Calculated properties

Compound  Symmetry  experiment  Method  Result
Y2CI2  P-3c1  -  r2SCAN+rVV10  calculated Eg^dir 1.11 eV
Ba3Nb2VO9  P-3m1  -  HSE  calculated Eg^dir 0.66 eV
MgCdSi2P4  I-4  -  r2SCANh  calculated Eg^dir 2.19 eV; calculated band gap with SOC 2.18 eV; volumetric mass density 3.14 g/cm³; decomposition energy (negative if stable) -2 meV atom⁻¹
AgMgPS4  Pna21  -  HSE  calculated Eg^dir 3.17 eV
IrSi3As3  Cm  smallest direct gap = 1.55 eV (powder, diffuse reflectance), band gap = 1.2 eV (powder, diffuse reflectance)  HSE  calculated Eg^dir 2.06 eV; calculated band gap with SOC 1.54 eV; volumetric mass density 6.48 g/cm³; decomposition energy (negative if stable) -19 meV atom⁻¹
Cs3Bi2Cu3O6  R-3m  -  HSE  calculated Eg^dir 2.78 eV; calculated band gap with SOC 2.69 eV; volumetric mass density 5.36 g/cm³; decomposition energy (negative if stable) 86 meV atom⁻¹
BiCu2SbSe2S2  Pmn21  -  HSE  calculated Eg^dir 1.56 eV
Li2SrSiO4  I-42m  -  HSE  calculated Eg^dir 7.40 eV